{"compound": "C₆H₁₂N₂Te₄", "space_group": "P-1, triclinic", "method": "r²SCAN+D3(BJ)", "average volume per atom [Å3/atom]": 13.2}
{"compound": "Au3Bi", "space_group": "Pmmn", "method": "PBEsol", "bulk modulus K [GPa]": 112}
{"compound": "Mn₂CoPt₂Pd₃", "space_group": "Amm2, orthorhombic", "system": "at 5 GPa", "method": "PBEsol", "D(E) averaged from about 0.2 eV below to about 0.2 eV above EF [states/eV per atom]": 1.104, "spin polarization near the Fermi level [%]": 4.58, "largest local magnetic moment (spin contribution) [Bohr magnetons]": 3.540}
{"compound": "Ba₂PbWO₆", "space_group": "C2/m, monoclinic", "system": "on the lattice of Ba2CaWO6", "method": "TASK", "calculated bandgap energy [eV]": 1.98}
{"compound": "LaMn2GeSi", "space_group": "I4mm", "system": "spins alternating (110) planes", "method": "PBEsol", "D(E) averaged from about 0.4 eV below to about 0.4 eV above EF [states/eV per atom]": 0.976, "largest local magnetic moment (spin contribution) [Bohr magnetons]": 1.976, "ΔE vs. FM start [meV per Mn atom]": 122.1}
{"compound": "SrAl2O4", "space_group": "P21", "system": "-1% biaxial strain in the (010) plane", "method": "rigid-ion Morse (force field)", "average volume per atom [Å3/atom]": 13.1, "lab value": "unstrained SrAl2O4 (P21): volume = 13.71 Å³/atom (diffraction)"}
{"compound": "CdPb₄S₄Se", "space_group": "R3m, rhombohedral", "system": "+0.75% uniaxial strain along [11-20]", "method": "PBEsol", "hole eff. mass (directional harmonic avg.) [m_0]": 0.192, "energy relative to the unstrained structure [meV atom⁻¹]": 0.239, "stress along the uniaxial loading direction (positive for tension) [GPa]": 0.441}
{"compound": "Zn₅STe₄", "space_group": "Imm2, orthorhombic", "method": "PET-OMat-S+D3(BJ) (machine-learned potential)", "Hill-averaged shear modulus GH [GPa]": 24.56, "Young's modulus E in the Hill approximation [GPa]": 63.76, "Voigt-Reuss-Hill Poisson ratio ν_VRH": 0.298, "longitudinal wave velocity of the polycrystalline aggregate [km/s]": 3.939, "transverse acoustic velocity vT in polycrystalline form [km/s]": 2.113, "θD from elastic constants [K]": 236.4}